First-principles data

Within revPBE+D3, α-gallium telluride (remark: the highest polar mode's) is found to have a zone-centre transverse optical phonon frequency of 274 cm^-1.

Within r²SCAN, ScCo2 (space group Fd-3m) is found to have an average volume per atom of 13.7 Å3/atom. In experiments on ScCo2 (Fd-3m), the volume is 13.63 Å³/atom (diffraction).

Within r2SCAN0, rock-salt lithium bromide (space group Fm-3m) is found to have a calculated Eg of 7.47 eV. Experimentally, LiBr (Fm-3m) has a band gap of 7.6 eV (NaCl structure).

Within RPBE, BaGd2ZnO5 (space group Pnma) is found to have a spin magnetic moment μS on the gadolinium atom of 6.82 μB.

B20 manganese monosilicide (space group P213) (r2SCAN-optimized structure) was studied in PBEsol with its own U and V (remark: with U alone), where its spin magnetic moment μS on the manganese atom equals 3.18 μB. When it is measured, the ordered moment is 0.4 μB (B20, for Mn, approximate, helical ordered state).

monoclinic cobalt phosphorus trisulfide (space group C2/m) was studied in vdW-DF-cx, where its longitudinal sound speed cl equals 4.29 km/s, its transverse sound speed cT equals 2.25 km/s and its Debye temp. equals 253 K.

hexagonal Ba1 Sn5 (space group P6/mmm) was studied in RPBE, where its ΔEf equals -0.27 eV atom⁻¹.

cubic vanadium monoxide was studied in vdW-DF-cx (remark: in its own antiferromagnetic order), where its magnetic moment equals 0.00 Bohr magnetons per atom.

PbCrO4 (space group P21/c) was studied in HSE06, corrected for spin-orbit coupling, where its calculated Eg equals 3.02 eV. As measured, PbCrO4 (P21/c) has an optical gap of 2.3 eV (at room temperature, by optical absorption, on a natural crystal).

BaY2ZnO5 (space group Pnma) was studied in B3LYP, where its calculated Eg equals 5.15 eV.

orthorhombic barium titanium germanate (space group Cmm2) was studied in r2SCAN0, where its high-frequency dielectric constant equals 3.01.

beta-HfB2O5 was studied in r²SCAN, where its atomization energy per atom equals 7.14 eV atom⁻¹.

Within revTPSS, tetragonal Au2 Hf1 (space group I4/mmm) is found to have a magnetic moment of 0.00 Bohr magnetons per atom.

Within r²SCAN, double perovskite Ba2CoWO6 is found to have an atomization energy per atom of 6.00 eV atom⁻¹.

rhodochrosite (manganese carbonate) was studied in BLYP, where its a equals 4.849 Å and its unit cell dimension c equals 16.058 Å. Experimentally, it has a = 4.776, c = 15.69 Å (calcite structure, powder, 300 K, energy-dispersive XRD).

Within AM05, magnetite (Fe3O4) (space group Fd-3m) (remark: the same as without the splitting, since it is a metal in AM05) is found to have a highest vibrational frequency at Γ including longitudinal-transverse optical splitting of 616 cm^-1.